How well do first-principles methods describe rutile NiF2 (P42/mnm)?

Néel temperature. In the lab it is 73.3 K (canted antiferromagnet, weak ferromagnetism), 73 K (rutile) and 73.2 K (specific heat anomaly). Calculations give 53 K with r2SCAN+U and 53 K with r2SCAN+U fit to orders, Monte Carlo.

C11. In the lab it is 145 GPa (300 K, ultrasonic pulse superposition). Calculations give 165 GPa with DFT-LDA, 133 GPa with rev-vdW-DF2, 139 GPa with r2SCAN+rVV10, 118 GPa with revPBE, 145 GPa with PBE0, 156 GPa with r2SCAN0, 133 GPa with optB86b-vdW, 140 GPa with B3LYP, 148 GPa with r²SCAN, 151 GPa with r2SCANh, 147 GPa with GGA-PBEsol, 144 GPa with HSE, 131 GPa with GGA-PBE and 142 GPa with AM05.

Cohesive energy. In the lab it is 4.26 eV per atom (heats of formation). Calculations give 4.5 eV/atom with r2SCAN+rVV10, 4.03 eV/atom with RPA, on the r2SCAN+U structure, 4.07 eV/atom with GGA-PBE and 4.39 eV/atom with r²SCAN.